Crystal; Symmetry; Theory; Formation energy [eV/atom]; measured
calcite calcium carbonate; R-3c, no. 167; revPBE; -2.15; formation enthalpy = -1207.6 kJ/mol (298 K)
B20 PtAl; P213; r2SCAN+D4; -1.11; formation enthalpy = -47.95 kcal/mol (298 K)
LuCoC2; Amm2, no. 38; r2SCAN+D4; -0.38; -
Na3WO4Cl; P4/nmm; r2SCAN+D3; -2.31; -
bismuth tantalate; Pnna, no. 52; revPBE+D3; -2.16; -
neodymium(III) telluride; Pnma, no. 62; RPBE; -1.44; Nd2Te3 (phase not stated): formation enthalpy = -190 kcal/mol, or -1.65 eV/atom (298 K)
half-Heusler YNiSb; -; HSE06, corrected for spin-orbit coupling; -1.07; -
strontianite (strontium carbonate); Pnma, no. 62; optB86b-vdW; -2.44; formation enthalpy = -1220.1 kJ/mol (298 K)
EuIrGe3; I4mm, no. 107; optB86b-vdW; -0.63; -
cesium antimony bromide; P-3m1, no. 164; vdW-DF2; -1.27; -
calcium gallate; Pna21, no. 33; r2SCAN+rVV10; -2.50; -
L12 LaPd3; -; r2SCAN; -0.82; -
chalcopyrite silver aluminum telluride; -; rev-vdW-DF2; -0.32; -
Ni4B3; Pnma; rev-vdW-DF2; -0.28; formation enthalpy = -179.1 kJ/mol (orthorhombic, 298 K)
L12 ScPt3; Pm-3m, no. 221; SCAN; -1.23; formation enthalpy = -380 kJ/mol
InGaO3 II; -; rVV10; -1.84; -
rubidium chlorate; R3m, no. 160; HSEsol; -0.77; formation enthalpy = -402.9 kJ/mol (298 K)
Li2ZnGe; F-43m; optB86b-vdW; -0.34; -
gamma-titanium aluminide; P4/mmm, no. 123; vdW-DF-cx; -0.41; formation enthalpy = -72.7 kJ/mol
Hg3AsS4Br; P63mc; r2SCAN+rVV10; -0.28; -
L12 trinickel aluminide; -; r2SCAN; -0.42; formation enthalpy = -36.6 kcal/mol (L1_2)
Heusler Co2FeSi; -; PBE; -0.35; formation enthalpy = -154 kJ/mol (powder, 298 K, high-temperature direct synthesis calorimetry)
yttrium orthoaluminate; Pnma, no. 62; PBE0; -3.49; formation enthalpy = -1813.4 kJ/mol (perovskite, 298 K)
FeSi-type RuGe; -; B3LYP; -0.28; -